DFT results

crystal	space group	case	method	remark	result	expt.
C14H24N2NiO15P4	#15	at 1 GPa	r2SCAN+rVV10	-	lowest zone-center optical phonon frequency (negative if imaginary) 49.27 cm⁻¹	-
BiSn2Au	#123	-	BLYP	-	calculated bandgap 0.00 eV	-
VO2	Cmcm	+2.25% biaxial strain in the (001) plane	PET-OMat-S (machine-learned potential)	-	volume 12.9 Å³/atom	unstrained VO2 (P21/c): volume = 9.79 Å³/atom (diffraction)
Zn4CoHf5	#123	-	HSE06	-	calculated bandgap 0.00 eV	-
Pd6SbTe2	#107	at 10 GPa	LDA	-	DOS near EF (about ±0.2 eV) 0.589 states/eV per atom	-
Ir2FeV	#47	-	rSCAN	doubtful: it includes the strain energy of another functional's geometry	formation enthalpy -0.40 eV/atom	-
antifluorite K2ReCl6	Fm-3m	-	MACE-MPA-0 (machine-learned potential)	not the ground state	volume 29.1 Å³/atom	volume = 26.64 Å³/atom (diffraction)
RuTiSr2O6	#225	-	HSE06	-	DOS near EF (about ±0.2 eV) 0.170 states/eV per atom; spin polarization P close to the Fermi level -100 %; largest on-site spin moment 1.301 μB	-
Mg2CuInSe4	I-4	at 6 GPa	PET-OMAD-S (machine-learned potential)	-	volume 22.9 Å³/atom	-
Al3Sr3Si2SbO14	#150	-	PBEsol	-	C33 211.1 GPa; C44 59.12 GPa; VRH Poisson's ratio 0.300; longitudinal sound speed in the polycrystalline material 6.453 km s⁻¹; transverse wave speed cT in a polycrystalline solid 3.448 km s⁻¹; Debye temperature from elastic wave velocities 491.3 K	-
Pb5Sr3O8	#8	-	LDA	-	calculated bandgap 1.70 eV	-
MnScGe	#139	-	r2SCAN+rVV10	doubtful: it includes the strain energy of another functional's geometry	formation enthalpy -0.67 eV/atom	-
Mg2Hg4SeTe5	#8	-	PET-OMAD-S (machine-learned potential)	-	formation enthalpy -0.39 eV/atom	-
Ag2Mn3Ir	#6	-3% biaxial strain in the (001) plane, other dimensions held	PBEsol	-	DOS near EF (about ±0.2 eV) 0.741 states/eV per atom; spin polarization P close to the Fermi level 2.39 %; largest on-site spin moment 3.450 μB; strain energy Es 26.51 meV/atom; avg. in-plane stress (+ = tension) -10.50 GPa	-
MoAs2	#12	+1.2% biaxial strain in the (001) plane	LDA	-	DOS near EF (about ±0.2 eV) 0.409 states/eV per atom	-
SnNbTeS2Se	#8	-	OFR2	-	DOS near EF (about ±0.4 eV) 0.390 states/eV per atom	-